First-principles data

## β-tin
r2SCAN meta-GGA results
density of states N(E) averaged over approximately EF ± 0.2 eV: 0.443 states/eV per atom
average Fermi velocity: 13.37 10⁵ m/s

## hexagonal As1 Mn3 Ni3 P2 in P-6, #174
DFT (PBEsol) results
total magnetic moment per atom: 0.76 μB per atom

## monoclinic Al2 Cl2 Cu2 P1 Sb1 in C2, #5, (100)-plane biaxial strain: +1.6%
GLLB-SC results
calculated Eg (direct): 2.892 eV

## hexagonal Mo1 N2 Nb1 in P-6, #174
DFT (PBEsol) results
remark: doubtful
mean radius of the first coordination shell around the niobium site: 2.117 Å

## niobium diselenide (NbSe2), two-dimensional crystal, biaxial strain ε∥ = -1.5%
DFT-LDA results
remark: without LO-TO splitting
highest optical phonon frequency at Γ: 304 cm^-1

## trigonal C2 Pb1 Si2 Sn1 in P3m1, #156, ε_[0001] = -3.6%, uniaxial
rev-vdW-DF2 results
mean atomic volume: 16.2 Å³/atom

## α-titanium nitride bromide, ε_[001] = -1.5%, uniaxial
HSE06 hybrid DFT results
calculated Eg: 1.59 eV

## hexagonal Ca2 H3 N1 O6 in P-62m, #189
SevenNet-0 (machine-learned potential) results
mean atomic volume: 10.1 Å³/atom

## rock-salt GaN in Fm-3m, -4.5% biaxial strain in the (001) plane, other dimensions held
DFT-LDA results
lowest zone-center optical phonon frequency (negative if imaginary): 167.8 cm^-1

## tetragonal Hf1 Nb2 O9 Sr3 in P4/mmm, #123
CHGNet 0.3.0 (machine-learned potential) results
remark: without LO-TO splitting
highest optical phonon frequency at Γ: 685 cm^-1

## rhombohedral Ga1 In1 O6 Sc2 in R3, #146, under uniaxial strain of -3% in the [0001] direction, other dimensions fixed
DFT (PBEsol) results
calculated Eg (direct): 3.382 eV

## hexagonal ordered Sn1.5Ge1.5N4 in P-6, #174, (0001)-plane biaxial strain: +2%
HSE06@PBE results
calculated Eg (direct): 1.414 eV

## monoclinic ordered Ge0.5Sn2.5N4 in Pm, #6
PET-OMAD-S+D3(BJ) (machine-learned potential) results
remark: without LO-TO splitting
highest optical phonon frequency at Γ: 822 cm^-1

## AuCu3-type ScIn3 in Pm-3m, #221
r2SCAN meta-GGA results
density of states N(E) averaged over approximately EF ± 0.2 eV: 0.459 states/eV per atom
average Fermi velocity: 6.658 10⁵ m/s
Voigt–Reuss–Hill shear modulus: 24.74 GPa
Hill Young's modulus EH: 65.80 GPa
elastic modulus C11: 101.7 GPa
elastic modulus C12: 45.89 GPa

## monoclinic Si4 Ti3 V1 in Pm, #6
DFT-LDA results
ΔEf: -0.77 eV atom⁻¹

## trigonal Cd2 Pb1 Se4 Zn1 in P3m1, #156, at p = 4.5 GPa
DFT (PBE) results
dilatation ΔV/V: -8.949 %

## tetragonal Cd3 Pb3 S2 Se4 in P4mm, #99, (110)-plane biaxial strain: -1.6%
PET-OMat-S (machine-learned potential) results
energy difference ΔE with respect to the unstrained lattice: 5.490 meV per atom
average in-plane stress (tensile positive): -2.155 GPa

## rhombohedral As2 B5 N1 P2 in R3m, #160
CHGNet 0.3.0 (machine-learned potential) results
mean atomic volume: 11.5 Å³/atom

## orthorhombic Mg2 Na4 S3 Se1 in Fmm2, #42, ε_[010] = +3%, uniaxial
DFT-LDA results
mean atomic volume: 24.8 Å³/atom

## rhombohedral Ba1 Hf1 N2 in R3m, #160
DFT-LDA results
mean atomic volume: 18.7 Å³/atom

## Cu3PSb in P3m1, at 2 GPa
PBE+D3(BJ) results
density of states N(E) averaged over approximately EF ± 0.2 eV: 0.527 states/eV per atom

## orthorhombic As1 In3 N1 P1 in Imm2, #44, strained +4.5% in shear between [010] and [001]
DFT (PBE) results
energy difference ΔE with respect to the unstrained lattice: 5.580 meV per atom
shear stress τ: 1.687 GPa

## tetragonal zirconium diselenide (ZrSe2) in P4_2/nmc, #137
LAK results
remark: doubtful: it includes the strain energy of another functional's geometry
energy relative to the P21/c phase: 177.7 meV per atom

## wurtzite GaAs in P63mc
DFT (PBEsol) results
calculated Eg: 0.38 eV
lab value: GaAs (cubic, F-43m): band gap 1.42 eV (direct)

## rhombohedral Mn1 Ni1 O6 Ti2 in R3, #146
mBJ results
largest local spin magnetic moment μ_spin: 4.500 Bohr magnetons

## wurtzite beryllia, under uniaxial strain of +3% in the [0001] direction, other dimensions fixed
HSE06@PBE results
calculated Eg (direct): 9.114 eV
lab value: unstrained BeO (wurtzite, P63mc): band gap 10.6 eV

## trigonal As1 I1 Mg2 in P3m1, #156
DFT (PBE) results
calculated Eg (direct): 1.501 eV

## cubic ordered InSb0.75P0.25 in P-43m, #215, under uniaxial strain of +1.5% in the [110] direction, other dimensions fixed
MACE-MPA-0+D3(BJ) (machine-learned potential) results
lowest zone-center optical phonon frequency (negative if imaginary): 40.79 cm^-1

## La2PbSnO6 in R-3, +2.4% uniaxial strain along [11-20]
DFT (PBE) results
calculated Eg: 2.53 eV

## trigonal Ga4 S1 Se2 Te1 in P3m1, #156, (0001)-plane biaxial strain: -4.5%
PET-MAD-S 1.6+D3(BJ) (machine-learned potential) results
mean atomic volume: 23.3 Å³/atom

## A-type Y2O3 in P-3m1
DFT-LDA results
calculated Eg (direct): 4.654 eV
lab value: Y2O3 (cubic, Ia-3): band gap 5.6 eV

## RuPdGe2 in P21, -2.4% biaxial strain in the (001) plane
DFT (PBE) results
a-axis length: 4.774 Å
length of lattice vector b: 4.825 Å
c-axis lattice parameter: 5.217 Å
crystallographic density Dx: 9.754 g/cc
average distance from each atom to its closest neighbor: 2.480 Å
shortest Pd–neighbor distance in the first coordination shell: 2.491 Å